Simulation summary

[SOGGA11] PtRuW2 (Cmmm): electronic DOS in a window of about ±0.2 eV centered on the Fermi energy = 0.577 states/eV per atom, average v_F = 5.369 10⁵ m/s
[r2SCAN+SOC] AlCu (P21/m): electronic DOS in a window of about ±0.4 eV centered on the Fermi energy = 0.251 states/eV per atom
[HSE06] ordered K0.5Na0.5Mg0.25Zn0.75P (Fmm2), under uniaxial strain of +2% in the [100] direction (remark: without LO-TO splitting): highest Γ-point phonon frequency = 337 cm-1
[PBEsol] LaPPt (I41md): single-crystal elastic constant C33 = 223.0 GPa, single-crystal elastic constant C44 = 46.63 GPa, intraband plasma frequency ω_p (isotropic average) = 2.567 eV, free-carrier plasma energy in the ab plane = 2.894 eV, Drude plasma energy ħω_p along the c axis = 1.738 eV, product of resistivity and electron mean free path, averaged over directions = 27.72 10⁻¹⁶ Ω m²
[PBEsol+SOC] Al2Fe3Sn (P4/mmm), at the lattice parameters of Fe3GaAl2: total magnetic moment per atom = 0.18 Bohr magnetons per atom
[HSE06] In2Ga2AsSbP2 (Pm), at 2 GPa: calculated lowest direct bandgap = 0.776 eV
[PBEsol+DMFT] Fe2LaO6Sr (Fm-3m): long-time d-shell moment in the paramagnet (maximum over sites) = 4.112 Bohr magnetons, maximum short-time (τ = 0) d-shell moment = 4.220 Bohr magnetons
[r2SCAN] In3AlAs2Sb2 (Fmm2): formation energy from the elements = -0.32 eV atom⁻¹
[HSE06] InSSc2 (R3m): formation energy from the elements = -1.27 eV atom⁻¹
[HISS] BaPt2Zn2 (I4/mmm), +2.25% [100]/[001] shear strain: electronic DOS in a window of about ±0.2 eV centered on the Fermi energy = 0.251 states/eV per atom, E_strain = 1.319 meV atom⁻¹, τ = 0.875 GPa
[OFR2] Si2GeSn (Fmm2), +1.5% uniaxial strain along [001]: atomic volume = 25.3 A^3/atom
[rVV10] BiSCl (bismuth thiochloride) (P21/m): calculated lowest direct bandgap = 1.619 eV [experimental value: BiSCl (Pnma): band gap 1.89 eV (experimental value quoted from Springer Materials)]
[r2SCAN+SOC] CaGa3Zn (I-4m2): electronic DOS in a window of about ±0.2 eV centered on the Fermi energy = 0.193 states/eV per atom
[HISS+SOC] B8CdTa3 (P6/mmm) (remark: doubtful: the cell isn't fully relaxed): atomic volume = 9.7 A^3/atom
[HSE06] O6PbRuTe (P312), at a pressure of 2.5 GPa: total magnetic moment per atom = 0.22 Bohr magnetons per atom
[r2SCAN] beta-strontium monoaluminate (P6322), at the lattice parameters of BaAl2O4 (remark: without LO-TO splitting): highest Γ-point phonon frequency = 967 cm-1